Fe3Ti2Y in P4/mmm, #123 by PET-OMat-S (machine-learned potential) => Hill-averaged shear modulus GH 55.51 GPa, E_Hill 146.6 GPa, elastic constant C11 254.1 GPa, elastic constant C12 73.68 GPa, elastic constant C13 81.59 GPa, elastic constant C33 244.8 GPa
Au2BaHfSSe3 in P1, #1 by GGA-PBEsol (remark: without LO-TO splitting) => maximum zone-center phonon frequency (no LO-TO splitting) 337 cm-1
Pt2CuGa in P4/mmm by HSE12s => calculated E_gap 0.00 eV
PtS in P42/m, +0.75% biaxial strain in the (001) plane by HISS+SOC => calculated minimum vertical band gap 1.875 eV, strain energy 1.661 meV atom⁻¹, mean in-plane stress (negative in compression) 2.080 GPa; vs experiment: unstrained PtS (P42/mmc): band gap 0.64 eV (thermal gap)
CaNPt in P4_2/mmc, #131, under biaxial strain of +4.5% in the (110) plane, other dimensions fixed by HSE => density of states within about 0.2 eV of the Fermi energy 0.267 states/eV per atom, strain energy 44.18 meV atom⁻¹, mean in-plane stress (negative in compression) 8.477 GPa
NbO4Sb in Cmc2_1, #36 by HSEsol => calculated minimum vertical band gap 3.510 eV; vs experiment: NbO4Sb (Pna21): band gap 3.1 eV (powder, diffuse reflectance)
AuNi2Pb in Fm-3m, #225 by HSE (remark: doubtful: it includes the strain energy of another functional's geometry) => ΔHf 0.08 eV atom⁻¹
CuGaZn in P-62m, #189 by HSE (remark: doubtful: it includes the strain energy of another functional's geometry) => ΔHf -0.03 eV atom⁻¹